formula; symmetry; case; method; remark; result; measured
Au4Cr (110) surface; I4/m; 9.3 Å thick; DFT-r2SCAN; doubtful: it includes the strain energy of another functional's geometry; E_surf 1.2 J/m2; -
SiGe; Cm; bismuth substitutional on germanium (BiGe) (next to 1 Ge and 3 Si), biaxially strained by -1% in the (10-10) plane ({211} in cubic notation), substituted fraction 1/27; DFT-PBEsol; -; substitution energy E_sub 1.5 eV; -
FeKSe2; C2/c; neutral potassium monovacancy (VK), cell size N_atoms = 32; DFT-PBEsol; doubtful; "net spin magnetic moment per cell 0.097 μB; max. atomic spin moment m_s 2.554 μB"; -
ZnMgSSe; P3m1; -; PBE+D3(BJ); -; atomic volume 23 A^3/atom; -
ZnPtCa2 (010) surface; Amm2; 8.5 Å thick; DFT-PBE; -; "average distance from each atom to its closest neighbor 2.735 Å; z_max − z_min of the slab's atomic positions 6.492 Å; minimum interatomic distance 2.527 Å"; -
2H-NbSe2; -; ultrathin sheet, 2L; r2SCAN+D3(BJ); -; calculated band gap 0.0 eV; bulk NbSe2 (2H, P63/mmc): band gap = 0 eV (a metal, no gap)
NbSnS4; P2/m; sheet, 2 layers; optB88-vdW; -; density of states N(E) averaged over approximately E_F ± 0.2 eV 0.412 states/eV per atom; -
C15 Ir2Y; -; neutral iridium monovacancy (VIr), iridium-rich, 24 atoms/cell; DFT-PBEsol; -; E_form 2.4 eV; -
Y3BiO4Se2; Amm2; -; DFT-PBE; doubtful: it includes the strain energy of another functional's geometry; formation energy per atom -2.5 eV/atom; -
matlockite (PbFCl); P4/nmm; (100) surface, 4.1 Å film; PBE+SOC; -; calculated band gap 3.4 eV; bulk PbFCl (P4/nmm): band gap = 5.2 eV (single crystal, reflection spectroscopy)
NiAs-type MgTe; P6_3/mmc; neutral interstitial oxygen (O_i), magnesium-rich, 48 atoms/cell; PBE+D3; doubtful: it includes the strain energy of another functional's geometry; E_form -1.8 eV; -
fluorite-type CuAl2 (110) surface; -; 12.3 Å thick; DFT-PBE; -; E_surf 1.3 J/m2; -
hexagonal LaCl3 (0001) surface; -; 8.6 Å thick; DFT-PBEsol; -; E_vac − E_CBM 3.1 eV; -
TiZr3O8; I-42m; -; DFT-PBEsol; doubtful: the cell and its end members may not have kept one structure; ZrO2–TiO2 mixing energy (P42/nmc endmembers as reference) -23.61 meV/atom; -
baddeleyite-type TaNO (001) surface; -; 10.2 Å thick; AM05; -; E_vac − E_CBM 4.9 eV; -
ZrO2; P42/nmc; (100) surface, 9.1 Å film; DFT-PBE; -; "average distance from each atom to its closest neighbor 2.065 Å; z_max − z_min of the slab's atomic positions 7.391 Å; minimum interatomic distance 2.015 Å"; -